r2SCAN predicts that orthorhombic KRhCd3 (space group Imma, #74) has a density of 5.76 g/cm³, an energy above competing phases of 27 meV/atom, a cohesive energy of 2.03 eV/atom and a states at Fermi level of 0.30 per eV per atom.
r²SCAN+rVV10 predicts that rhombohedral Al3Se (space group R-3m, #166) has a formation energy of -0.07 eV per atom.
r²SCAN+rVV10 predicts that tetragonal urea (CH4ON2) has a volume of 8.7 Å³ per atom. When it is measured, the volume is 9.11 Å³/atom (293 K, diffraction).
r2SCAN gives the (010) surface of LaNi2GeH (space group Cmcm) (no spin) a work function of 2.21 eV.
r2SCAN gives the (211) tetragonal MgSnP2 surface (space group I-42d, #122) a surface energy of 0.88 J/m².
r2SCAN gives monoclinic Pd5P (space group C2/m, #12) a volume of 14.9 Å³ per atom.
r²SCAN, under hydrostatic pressure gives 6H-BaTcO3 (space group P63/mmc) a bulk modulus under hydrostatic pressure of 140.7 GPa.
r2SCAN gives Fe3Ir4 (space group C2/m) a largest atomic moment of 3.14 μB, a magnetisation of 0.30 T, a size of the spin polarisation at Fermi level of 0.00 % and a lead of parallel spins over the best other order of -114 meV per magnetic atom.
r2SCAN predicts that orthorhombic Li4Ge3 (space group Immm, #71) has a formation energy of -0.29 eV per atom.
r²SCAN+rVV10 predicts that tetragonal Ba2Ca2As2O (space group I4/mmm, #139) has a bulk modulus of 51 GPa.
diffusion Monte Carlo on cohesion (with LDA's fixed nodes, against r²SCAN) predicts that hexagonal Ba3SbBO3 (space group P6_3/mmc, #194) has a correction by diffusion Monte Carlo to the cohesive energy of -0.14 eV per atom.
r2SCAN predicts that ScSe5 (space group Cmcm) has a magnetic moment of 0.00 μB per atom.
r2SCAN predicts that half-Heusler ScPtSb (space group F-43m) has a bulk modulus of 124 GPa.
r2SCAN gives MnFeCo2 (space group Fm-3m) a largest atomic moment of 3.15 μB, a magnetisation of 2.31 T, a size of the spin polarisation at Fermi level of 21 % and a lead of parallel spins over the best other order of 259.9 meV per magnetic atom.
r2SCAN predicts that the (111) orthorhombic Y3Au surface (space group Pnma, #62) has a surface energy of 1.13 J/m².
G0W0 with spin-orbit coupling gives orthorhombic P4Se5 (space group Pna2_1, #33) a theoretical band gap of 3.07 eV.
r2SCAN gives monoclinic Fe2Al9 (space group P2_1/c, #14) a volume of 15.0 Å³ per atom.
r²SCAN+rVV10 predicts that monoclinic CdBe2Se3 (space group Cc, #9) has a volume of 20.2 Å³ per atom.
HSE06 gives orthorhombic NaBiHf2O6 (space group Imm2, #44) a formation energy of -2.68 eV per atom.
r2SCAN gives monoclinic Sr2NdSmMn4O12 (space group Cm, #8) a volume of 11.2 Å³ per atom.
r2SCAN gives rhombohedral Cr2S3 (space group R-3) a volume of 17.2 Å³ per atom.
r2SCAN predicts that tetragonal MgBeSi2N4 (space group I-4, #82) has a density of 3.20 g/cm³, an energy above competing phases of 94 meV/atom and a cohesive energy of 5.54 eV/atom.
HSE06 predicts that rhombohedral Ca2Pt3O8 (space group R-3m, #166) has a theoretical least direct gap of 3.07 eV.
r2SCAN gives hexagonal MnTa4S8 (space group P6_3/mmc, #194) a density of 7.08 g/cm³, an energy above competing phases of -11 meV/atom, a cohesive energy of 5.78 eV/atom and a states at Fermi level of 0.36 per eV per atom.
r²SCAN+DMFT at 600 K with a fixed double counting gives Fe3Ir13 (space group Amm2) a magnetic ions' share of the states at the poorer edge of the gap by DMFT, taken as 0 if there is no gap or a wide band sets it of 0.00 %.
HSE06 gives BaAl4S7 (space group Pmn21) a theoretical band gap of 4.15 eV.
G0W0@HSE06 gives orthorhombic MgVO3 (space group Pnma, #62) a least direct gap within one spin by G0W0 from HSE06 of 2.12 eV, a splitting of the conduction edge between the spins by G0W0 from HSE06 of 0.00 eV, a band gap by G0W0 from HSE06 of 1.96 eV and a splitting of the valence edge between the spins by G0W0 from HSE06 of 0.00 eV.
r2SCAN predicts that cubic MgCr2O4 (space group Fd-3m, #227) has a volume of 10.3 Å³ per atom. When MgCr2O4 (Fd-3m) is measured, the volume is 10.33 Å³/atom (diffraction).
r2SCAN gives orthorhombic Rh5AgZn6 (space group Immm, #71) an energy to give off solid Zn of 0.61 eV per Zn atom and a mass that the first step gives off as Zn of 6.4 %.
HSE06 predicts that tetragonal BaAg2O2 (space group I4_1/amd, #141) has a bulk modulus in HSE06 of 60.9 GPa, a shear modulus in HSE06 of 20 GPa and a Young's modulus in HSE06 of 54 GPa.
r2SCAN gives the (100) surface of ZrV2O7 (space group Pa-3) a surface energy of 0.52 J/m².
r2SCAN gives cubic Ca2FeH6 (space group Fm-3m, #225) a magnetic moment of 0.00 μB per atom.